Computed values

B7AlN8 (P3m1, #156) | SCAN0 | theoretical direct band gap 7.251 eV
BeMg2O3 (Imm2) | PET-OMat-S (machine-learned potential) (remark: without LO-TO splitting) | maximum zone-center phonon frequency (no LO-TO splitting) 720 cm-1
ScPt5Al2 (I4/mmm) | HSE | C33 293.2 GPa | C44 111.5 GPa | Poisson's ratio (Voigt–Reuss–Hill average) 0.304 | longitudinal sound velocity v_l (polycrystalline) 4.738 km/s | aggregate shear-wave velocity V_S 2.514 km/s | Debye temperature from elastic constants 339.2 K
Mg4HgZnO6 (C2/m, #12) | r²SCAN (remark: doubtful) | directional harmonic mean hole mass ⟨1/m_h*⟩⁻¹ 3.403 m_e
PtSBr2 (P2_1/m, #11) | rVV10 (remark: without LO-TO splitting) | maximum zone-center phonon frequency (no LO-TO splitting) 362 cm-1
Y2CN2O2 (P6_3/mmc, #194), uniaxial ε_[0001] = +2.25%, ε_⊥ = 0 | GGA-PBEsol | E_strained − E_unstrained 5.127 meV/atom | stress along the uniaxial loading direction (positive for tension) 5.256 GPa
magnesium hafnate (MgHfO3) (R-3, #148) | AM05 | static relative permittivity 14
TiTaSi (I4/mmm) | PET-OMAD-S (machine-learned potential) | V/N 16 Å³ per atom
HfNbMo3 (R3m, #160) | MACE-MPA-0 (machine-learned potential) (remark: without LO-TO splitting) | maximum zone-center phonon frequency (no LO-TO splitting) 225 cm-1
Mo3Ir (Pm-3n, #223), +2% axial strain in the [111] direction | LDA | theoretical band gap 0.0 eV [observed: unstrained Mo3Ir (Pm-3n): band gap = 0 eV (a metal, no gap)]
scheelite-type lutetium orthovanadate, +3% shear deformation between [100] and [001] | r²SCAN | average distance from each atom to its closest neighbor 1.816 Å | shortest bond length from V to its first coordination sphere 1.720 Å | maximum distance from V to its first-shell neighbors 1.728 Å
Hf3SnC (Pm-3m, #221) | PBEsol+SOC | N(E) within ~0.2 eV of E_F 0.737 states/eV per atom